Simulation summary

With MS2, we obtain for monazite CeO₄P a unit-cell parameter a of 6.440 angstrom, a lattice constant b of 7.028 angstrom, a lattice parameter c of 8.191 angstrom and a β angle of 126.09 deg. Experiment gives CeO4P (P21/c) b = 7.025 Å (powder X-ray diffraction, on the paper's own axes). With DFT (r2SCAN), we obtain for In₄P₆S₁₈ [#14] a unit-cell parameter a of 7.129 angstrom, a lattice constant b of 10.607 angstrom, a lattice parameter c of 18.394 angstrom and a β angle of 106.70 deg. With RPBE, we obtain for LiNO3 [R-3c] a unit-cell parameter a of 4.865 angstrom and a lattice parameter c of 16.166 angstrom. As measured, it has a = 4.68, c = 15.23 Å (G0_1 type). With AM05, we obtain for CaB3O3(OH)5·4H2O [P21/c] (remark: it relaxed far from the starting structure) a unit-cell parameter a of 8.215 angstrom, a lattice constant b of 11.559 angstrom, a lattice parameter c of 10.970 angstrom and a β angle of 113.45 deg. With r2SCAN+D3, we obtain for Sr2YNbO6 [P21/c] a unit-cell parameter a of 5.788 angstrom, a lattice constant b of 5.868 angstrom, a lattice parameter c of 10.038 angstrom and a β angle of 125.02 deg. With B3LYP, we obtain for Ru₂SiTi [#225] a unit-cell parameter a of 6.006 angstrom. Experiment gives it a = 5.96 Å (L2_1, powder, XRD Rietveld refinement). Calculations on L21 GaMn₂V with BEEF-vdW yield a unit-cell parameter a of 5.838 angstrom. Measurements on it find a = 5.905 Å (polycrystal, X-ray diffraction). Calculations on rhombohedral F₃Ti with r2SCAN+rVV10 yield a unit-cell parameter a of 5.070 angstrom and a lattice parameter c of 13.992 angstrom. As measured, F3Ti (R-3c) has a = 5.426, c = 13.634 Å (VF3 type). Calculations on BFe₂O₁₂P₃ [#176] with B3LYP yield a unit-cell parameter a of 8.160 angstrom and a lattice parameter c of 7.491 angstrom. Experiment gives BFe2O12P3 (P63/m) a = 8.031, c = 7.409 Å (hexagonal). Calculations on Bi₂Mo₂O₉ [#14] with vdW-DF2 yield a unit-cell parameter a of 12.205 angstrom, a lattice constant b of 11.139 angstrom, a lattice parameter c of 17.330 angstrom and a β angle of 134.59 deg. With DFT-PBE, we obtain for orthorhombic IrV a unit-cell parameter a of 5.819 angstrom and a lattice constant b of 6.751 angstrom. When it is measured, a = 5.791, b = 6.756, c = 2.796 Å (diffraction, on the paper's own axes). Calculations on CsGdHgSe3 [Cmcm] with revPBE yield a unit-cell parameter a of 4.402 angstrom, a lattice constant b of 16.814 angstrom and a lattice parameter c of 11.386 angstrom. When CsGdHgSe3 (Cmcm) is measured, a = 4.238, b = 15.73, c = 11.011 Å (153 K, diffraction, on the paper's own axes). Calculations on anglesite (O₄PbS) with vdW-DF-cx yield a unit-cell parameter a of 8.434 angstrom, a lattice constant b of 5.388 angstrom and a lattice parameter c of 6.957 angstrom. Measurements on it find a = 8.48 Å (synchrotron powder XRD, on the paper's own axes). With BEEF-vdW, we obtain for chalcopyrite AlCuTe₂ a unit-cell parameter a of 6.149 angstrom and a lattice parameter c of 12.148 angstrom. Measurements on it find a = 5.96, c = 11.77 Å (chalcopyrite, 298 K). Calculations on C14 Al₂Zr with r2SCANh yield a unit-cell parameter a of 5.278 angstrom and a lattice parameter c of 8.717 angstrom. Measurements on it find a = 5.275, c = 8.736 Å (C14). Calculations on Sr3Cu2Sc2O5S2 [I4/mmm] with revPBE+D3 yield a unit-cell parameter a of 4.061 angstrom and a lattice parameter c of 25.441 angstrom. In experiments on it, a = 4.076, c = 25.985 Å (diffraction).